With r2SCAN meta-GGA, we obtain for P substituting for O (4-fold site) in Sr3Sc2O5Te (P4/mmm) (20% P) a calculated widest gap near the Fermi level of 0.829 eV and a calculated gap between filled and empty levels of 0.000 eV.
Calculations on Pb_S in GaS (gallium(II) sulfide) (R-3m, no. 166) (1 in 14) with DD-r2SCANH yield a calculated widest gap near the Fermi level of 1.221 eV and a calculated gap between filled and empty levels of 1.221 eV. In the lab, GaS (3-layer polytype, R-3m) shows a band gap of 2.55 eV (film, room-temperature photoluminescence).
Calculations on As substituting for S (site 1 of 5) in a sheet of TiMo2S5Se (1 in 15) with HSE06 hybrid DFT yield a calculated widest gap near the Fermi level of 0.918 eV and a calculated gap between filled and empty levels of 0.000 eV.
With HSE06 hybrid DFT, we obtain for S substituting for O (4-fold site) in post-perovskite MgGeO3 (Cmcm) (1 in 18) a calculated widest gap near the Fermi level of 2.830 eV and a calculated gap between filled and empty levels of 2.830 eV. Experimentally, undoped MgGeO3 (Pbca) has an optical gap of 5.68 eV (polycrystal, 295 K, diffuse reflectance).
With r2SCAN meta-GGA, we obtain for neutral Mg_Cd (site 2 of 2) in Mg3Cd3Zn2O8 (Amm2, no. 38) (32-atom cell) a calculated widest gap near the Fermi level of 1.260 eV and a calculated gap between filled and empty levels of 1.260 eV.
With vdW-DF2, we obtain for Al_Ge in ZrGeSiN4 (I212121, no. 24) (1 in 4) a calculated widest gap near the Fermi level of 2.202 eV and a calculated gap between filled and empty levels of 0.000 eV.
With r2SCAN+D3(BJ)-ATM+SOC, we obtain for chalcopyrite cadmium tin phosphide a calculated widest gap near the Fermi level of 0.797 eV and a calculated gap between filled and empty levels of 0.797 eV. Measurements on CdSnP2 (I-42d) find a band gap of 1.17 eV.
Calculations on Se_S in MgAg2SnS4 (P-42m, no. 111) (1 in 16) with r2SCAN+D3(BJ)-ATM yield a calculated widest gap near the Fermi level of 0.909 eV and a calculated gap between filled and empty levels of 0.909 eV.
With PBE0, we obtain for O_S in Ag2Al2STe3 (C2, no. 5) (1 in 4) a calculated widest gap near the Fermi level of 2.893 eV and a calculated gap between filled and empty levels of 2.893 eV.
Calculations on neutral Si_Ge in SiGe (P4122, no. 91) (64-atom cell) with DSH yield a calculated widest gap near the Fermi level of 0.953 eV and a calculated gap between filled and empty levels of 0.953 eV. Measurements on Si0.5Ge0.5 (alloy, amorphous) find an optical gap of 1.43 eV (film, hydrogenated a-Si,Ge:H, about 50 at.% Ge, magnetron sputtered, Tauc plot).
Calculations on neutral V_Na (site 2 of 3) in Na3LuCl6 (R3, no. 146) (30-atom cell) with B1WC yield a calculated widest gap near the Fermi level of 6.036 eV, a calculated gap between filled and empty levels of 0.000 eV, a net spin moment of the cell of 1 μB and a largest spin moment on one atom of 0.137 μB.
Calculations on F_O (site 2 of 4) in JBW-type silica (1 in 24) with evGW@r2SCAN (remark: doubtful: the cell's symmetry or starting geometry may have kept it from a lower structure) yield a calculated widest gap near the Fermi level of 5.496 eV and a calculated gap between filled and empty levels of 5.496 eV. In the lab, undoped SiO2 (amorphous, fused silica) shows a band gap of 9.0 eV (298 K).
Calculations on Na_Ge in Gd2GeO5 (P21/c, no. 14) (1 in 4) with DD-RSH-CAM (remark: doubtful) yield a calculated widest gap near the Fermi level of 4.362 eV.
With optB88-vdW, we obtain for B_Si in cubic calcium metasilicate perovskite (Pm-3m, no. 221) (1 in 8) a calculated widest gap near the Fermi level of 3.857 eV and a calculated gap between filled and empty levels of 0.000 eV.
With MN15, we obtain for Sn_Sc in delafossite ScCuO2 (R-3m, no. 166) (1 in 13) (remark: doubtful) a calculated widest gap near the Fermi level of 2.951 eV. In experiments on undoped ScCuO2 (3-layer polytype, R-3m), the optical gap is 3.88 eV (powder, UV-vis absorption spectra).
With HSE06 hybrid DFT, we obtain for a neutral O vacancy (site 1 of 3) in Ca2CoTeO6 (P21/c) (40-atom cell) a calculated widest gap near the Fermi level of 3.159 eV, a calculated gap between filled and empty levels of 3.159 eV, a net spin moment of the cell of 12 μB and a largest spin moment on one atom of 2.681 μB.
Calculations on a neutral Fr vacancy in Fr2PtH4 (I4/mmm) (28-atom cell) with HSE06 hybrid DFT yield a calculated widest gap near the Fermi level of 3.024 eV, a calculated gap between filled and empty levels of 0.000 eV, a net spin moment of the cell of 1 μB and a largest spin moment on one atom of 0.112 μB.
Calculations on S_O (site 1 of 2) in MoSn2O6 (P42/mnm, no. 136) (1 in 24) with HSE06 hybrid DFT yield a calculated widest gap near the Fermi level of 1.366 eV, a calculated gap between filled and empty levels of 1.366 eV, a net spin moment of the cell of 8 μB and a largest spin moment on one atom of 1.300 μB.
With GW (G0W0@PBEsol), we obtain for La2MoO6 (I41/acd) a calculated widest gap near the Fermi level of 4.624 eV and a calculated gap between filled and empty levels of 4.624 eV. Experiment gives La2MoO6 (I41/acd) an optical gap of 3.65 eV (at an unstated temperature, by reflection spectroscopy, on a powder).
Calculations on P_Li in Li2O (lithium oxide) (Fm-3m, no. 225) (1 in 32) with MS-B86bl yield a calculated widest gap near the Fermi level of 2.014 eV and a calculated gap between filled and empty levels of 2.014 eV. In the lab, undoped Li2O (Fm-3m) shows a band gap of 8.0 eV (single crystal).
Calculations on Mg2SiO4 (magnesium orthosilicate) (P-3m1, no. 164) with DSH yield a calculated widest gap near the Fermi level of 8.969 eV and a calculated gap between filled and empty levels of 8.969 eV. Experiment gives Mg2SiO4 (forsterite, Pnma) a band gap of 8.4 eV (single crystal).
With HSEsol, we obtain for NaCN4H3O (Pmma, no. 51) a calculated widest gap near the Fermi level of 6.218 eV and a calculated gap between filled and empty levels of 6.218 eV.
Calculations on S_N (site 2 of 3) in YWN3 (Pm, no. 6) (1 in 21) with r2SCAN meta-GGA yield a calculated widest gap near the Fermi level of 0.748 eV and a calculated gap between filled and empty levels of 0.000 eV.
With HISS, we obtain for neutral V_Fe (site 2 of 2) in LiFeO3 (P1, no. 1) (30-atom cell) (remark: not the ground state; doubtful) a calculated widest gap near the Fermi level of 2.534 eV, a calculated gap between filled and empty levels of 2.534 eV, a net spin moment of the cell of 10 μB and a largest spin moment on one atom of 2.696 μB.